With r2SCAN+rVV10, we obtain for Zr2Pt2Te3Se5 (Pm) a V/N of 25.6 Å³ per atom.
With DFT (PBEsol), we obtain for Ba3Sn2O7 (Cmmm) a theoretical direct band gap of 1.927 eV.
As measured, Ba2ZnWO6 (Fm-3m) has a volume of 13.37 Å³/atom (diffraction). Calculations on Ba2ZnWO6 (Fm-3m) with DFT (PBEsol) yield a V/N of 13.2 Å³ per atom.
With DFT-LDA, we obtain for Fe<sub>2</sub>Ni<sub>4</sub>PdPt (P4/mmm) (remark: without LO-TO splitting) a highest Γ-point phonon frequency of 264 cm⁻¹.